Calculated properties

Formula; Space group; Functional; Theoretical band gap [eV]; experiment
orthorhombic KSi2N3; Pbcn, #60; r2SCAN; 4.54; -
monoclinic SiB3; P2/m, #10; HSE06; 2.18; SiB3 (Imma): band gap = 2.0 eV (diffuse reflectance)
VReCl6; Fm-3m; r2SCAN+rVV10; 1.01; -
rhombohedral V2FeP3; R-3c, #167; r2SCAN; 0.00; -